hybrid DFT (HSE06) predicts that beta-cristobalite-type GeO2 [I-42d] has an onset of strong absorption (10 per μm) of 6.588 eV, a reflectance at 589 nm of 4.572 %, a refractive index at 589 nm of 1.544 and an extinction coefficient at 589 nm of 0.000. Experimentally, GeO2 (quartz, P3121) has a refractive index of 1.735. hybrid DFT (HSE06) gives the (10-10) surface of Sc3As2S [P-3m1] (16.3 Å film) a density of states within about 0.2 eV of the Fermi level of 0.376 states/eV per atom. mTASK gives Ge-site Ag in chalcopyrite MgGeP2 (12.5% Ag) a net spin moment of the cell of 3.001 μB and a largest spin moment on one atom of 0.352 μB. r2SCAN+D3(BJ) gives Ti-site Sc in Sn2TiO4 [P42/mbc] (1 in 4) a computed widest gap near the Fermi level of 1.103 eV and a computed gap between filled and empty levels of 0.000 eV. Experiment gives Sn2TiO4 (P42/mbc) an optical gap of 1.5 eV (roughly, the onset of the photovoltage, at an unstated temperature, by surface photovoltage spectroscopy, on a powder). SevenNet-0 (machine-learned potential) gives AlVO3 [C2/m] an elastic Debye temperature of 421.1 K. DFT (PBEsol) gives Zn substituting for Al in ZrCuAl2 [P4/mmm] (1 in 16) a density of states within about 0.4 eV of the Fermi level of 0.433 states/eV per atom. DFT (r2SCAN) gives Li2Cu2In8As3PS8 [Pm] an energy of mixing from LiCuIn4As2S4 and LiCuIn4P2S4 in the Pmn21 structure of 0.043 meV/atom. DFT (r2SCAN) predicts that a neutral Ca-on-Sr antisite (site 1 of 2) in BaSr2CaSe4 [P2/m] (32-atom cell) has a mean outward shift of the defect site's first shell of neighbours of -0.071 Å and a largest shift of a host atom of 0.077 Å.